DFT results

With PBE+D3(BJ), we obtain for lutetium oxide iodide (P4/nmm) ((001)-plane biaxial strain: -1%) a calculated E_g^dir of 3.499 eV.
With GW (G₀W₀@LDA), we obtain for indium aluminum antimonide (InAl2Sb3) (P3m1) (under 3 GPa) a calculated E_g^dir of 1.290 eV.
With DFT-PBEsol, we obtain for YInSc2O6 (R32) a calculated E_g^dir of 2.228 eV.
With HSEsol, we obtain for indium mononitride (F-43m) (under biaxial strain of -4.5% in the (001) plane, other dimensions fixed) a calculated E_g^dir of 0.594 eV. Experimentally, unstrained InN (zincblende, F-43m) has a band gap of 0.61 eV (direct).
With DFT-PBE, we obtain for LiBGeO4 (I-4) ([110]–[001] shear strain: +1.5%) a calculated E_g^dir of 4.867 eV.
With revPBE, we obtain for B2AsSb (P3m1) a calculated E_g^dir of 0.935 eV.
With HSE06@PBE, we obtain for alpha-PbO2-type germanium(IV) oxide (Pbcn) a calculated E_g^dir of 3.124 eV. Experimentally, GeO2 (rutile, P42/mnm) has an optical gap of 5.35 eV (direct-allowed transition).
Calculations on fluorite-type strontium difluoride (under 6 GPa) with GW (G₀W₀@PBE) yield a calculated E_g^dir of 10.48 eV.
With DFT-HSE06, we obtain for Ga3Al2As5 (R3m) a calculated E_g^dir of 1.777 eV. In experiments on Al0.40Ga0.60As (alloy, F-43m), the band gap is 1.92 eV (film, 296 K, band-edge photoluminescence peak energy, composition by AES).
Calculations on hexagonal GST225 (P-3m1) with DFT (LDA) yield a calculated E_g^dir of 0.248 eV. As measured, it has an optical gap of 0.5 eV (hexagonal).
With DFT (LDA), we obtain for orthorhombic perovskite barium metatitanate a calculated E_g^dir of 2.234 eV. In the lab, BaTiO3 (tetragonal, P4mm) shows a smallest direct gap of 3.13 eV (single crystal, 298 K, from k^2 extrapolation, optical absorption edge).
With HSE06@PBE, we obtain for cubic aluminum monophosphide (keeping the GaP lattice) a calculated E_g^dir of 4.321 eV. In experiments on unstrained AlP (zincblende, F-43m), the smallest direct gap is 3.63 eV (at zone centre, extrapolated to 0 K).
With HSE06@PBE, we obtain for KF (Fm-3m) a calculated E_g^dir of 8.392 eV. When it is measured, the band gap is 10.8 eV.
With GW (G₀W₀@PBE), we obtain for cubic strontium titanium trioxide (Pm-3m) (-1.6% uniaxial strain parallel to [111]) a calculated E_g^dir of 3.593 eV. In experiments on unstrained SrTiO3 (cubic perovskite, Pm-3m), the smallest direct gap is 3.75 eV (Γ-Γ).
With DFT-PBEsol, we obtain for MgZn3SnO6 (R3m) (+1% uniaxial strain along [1-100]) a calculated E_g^dir of 0.253 eV.
With DFT (LDA), we obtain for lanthanum yttriate (P3m1) a calculated E_g^dir of 4.320 eV.
With HSEsol, we obtain for titanium tin sulfide (TiSn3S8) (R-3m) a calculated E_g^dir of 1.372 eV.
With GW (G₀W₀@PBE), we obtain for Li2TaSbO6 (R3) a calculated E_g^dir of 5.327 eV.
With HSEsol, we obtain for 6H-carborundum (initially P63mc) a calculated E_g^dir of 4.115 eV. Measurements on SiC (cubic, F-43m) find a smallest direct gap of 6.0 eV (300 K).
Calculations on alpha-germanium(II) telluride with DFT-PBE yield a calculated E_g^dir of 0.479 eV.
Calculations on 1T-SnSSe with PBEsol0 yield a calculated E_g^dir of 2.534 eV.
With GW (G₀W₀@PBE), we obtain for fluorite cadmium difluoride (Fm-3m) (keeping the CaF2 lattice) a calculated E_g^dir of 5.881 eV. In the lab, unstrained CdF2 (Fm-3m) shows a smallest direct gap of 8.7 eV.
With DFT-HSE06, we obtain for indium scandium aluminum nitride (In4ScAlN6) (P3m1) a calculated E_g^dir of 1.720 eV.
Calculations on In4Ga2P3As3 (Cm) with HSE06@PBE yield a calculated E_g^dir of 0.925 eV.